C6H10N18O4 (P21/c): theory against experiment

### Volume
| source | value | notes |
|---|---|---|
| r²SCAN+rVV10 | 9.62 Å³/atom | calculated |
| experiment | 9.88 Å³/atom | 173 K, diffraction |